Crystal; Symmetry; Case; expt.; Theory; Remark; Result
barium indium oxide (Ba3In2O6); I4/mmm, no. 139; -; volume = 17.33 Å³/atom (diffraction); PET-MAD-S 1.6 (machine-learned potential); -; volume 17.4 Å³ per atom
intermetallic TaRh2Ni; P4/mmm, no. 123; -; -; HSE12s; -; lowest optical phonon at the zone centre (negative if imaginary) 121.1 cm⁻¹
intermetallic Pt3Cu5; R-3m, no. 166; -; -; r2SCAN; -; energy of formation -0.15 eV per atom
BaPtTe; I41md; -; -; PBEsol; -; bulk modulus 69 GPa
magnesium cadmium oxide (MgCdO2); R3m, no. 160; external pressure of 8 GPa; -; SOGGA; -; lowest optical phonon at the zone centre (negative if imaginary) 59.34 cm⁻¹
MoGeO2; R-3m, no. 166; [11-20] axis strained uniaxially by -2%; -; PBEsol; -; theoretical band gap 0.00 eV
L10 NiFe; P4/mmm; -1.5% uniaxial strain along [100]; -; PBEsol; -; lowest optical phonon at the zone centre (negative if imaginary) 212.9 cm⁻¹
titanium carbide (Ti3C); Immm, no. 71; -; -; HSE06; -; volume 14.4 Å³ per atom
calcium aluminum selenide (CaAl2Se4); I-4, no. 82; -; -; PET-OMat-S (machine-learned potential); without LO-TO splitting; top optical phonon 374 cm⁻¹
gallium tantalate; F-43m, no. 216; -; -; HSE06; -; theoretical smallest direct gap 6.397 eV
hafnium molybdenum carbide (Hf2MoC3); P-3m1, no. 164; -; -; PET-OMat-S (machine-learned potential); -; "elastic constant C44 202.1 GPa; Poisson's ratio (Hill average) 0.223; longitudinal speed of sound in a polycrystal 6.643 km/s; transverse speed of sound in a polycrystal 3.968 km/s; elastic Debye temperature 576.2 K"
FePt2Ni; P4/mmm; +1% biaxial strain in the (001) plane; -; r2SCAN; -; "density of states within about 0.2 eV of the Fermi level 0.579 states/eV per atom; mean Fermi velocity 4.306 10⁵ m/s; spin polarisation near the Fermi level -55.17 %; largest spin moment on one atom 3.505 μB; energy relative to the unstrained cell 2.419 meV/atom; mean in-plane stress, positive in tension 2.922 GPa"
Ni3Sn; P63/mmc; -; band gap = 0 eV (a metal, no gap); HSEsol; -; theoretical band gap 0.00 eV
potassium calcium indium iodide (KCa2InI6); R3, no. 146; -; -; PET-MAD-S 1.6 (machine-learned potential); without LO-TO splitting; top optical phonon 180 cm⁻¹
Nb2VCN2; Amm2, no. 38; at the lattice parameters of TaNb2CN2; -; AM05; -; density of states within about 0.2 eV of the Fermi level 0.569 states/eV per atom
MnFeAl2; P4/mmm; -; MnFeAl2 (alloy, Pm-3m): saturation moment per atom = 0.4725 μB (5 K, vibrating sample magnetometry); HSE06; doubtful: it relaxed to a cell whose proportions differ from the given one's by over 8%; net moment 1.53 μB per atom
cobalt chromium nitride (CoCrN2); P63mc, no. 186; at the lattice parameters of CoMoN2; -; HSE06; -; "density of states within about 0.2 eV of the Fermi level 0.046 states/eV per atom; spin polarisation near the Fermi level -18.41 %; largest spin moment on one atom 2.404 μB"
intermetallic TaRhNiCu; I-4m2, no. 119; -; -; HSE06; -; volume 13.2 Å³ per atom
potassium hafnium oxide (KHfO3); C2/m, no. 12; -; -; r²SCAN-L; doubtful; mean electron mass 2.31 electron masses
strontium nickel copper silicide (SrNiCuSi); P63mc, no. 186; -; -; revTPSS; doubtful: it includes the strain energy of another functional's geometry; energy of formation -0.36 eV per atom
potassium tin tungsten oxide (K2SnWO6); Fm-3m, no. 225; -; -; PET-MAD-S 1.6 (machine-learned potential); -; volume 12.7 Å³ per atom
CrB-type zirconium monosilicide; -; -; -; HSE06; doubtful; mean Fermi velocity 5.727 10⁵ m/s
intermetallic V3In; Pm-3n, no. 223; -; -; PBEsol; -; volume 14.7 Å³ per atom
zinc iron antimonide (ZnFeSb); P4/nmm, no. 129; -; -; PBEsol+DMFT; -; "largest lasting moment of a d shell in the paramagnet 0.538 μB; largest instantaneous moment of a d shell 1.789 μB; mass enhancement of the quasiparticles 1.601"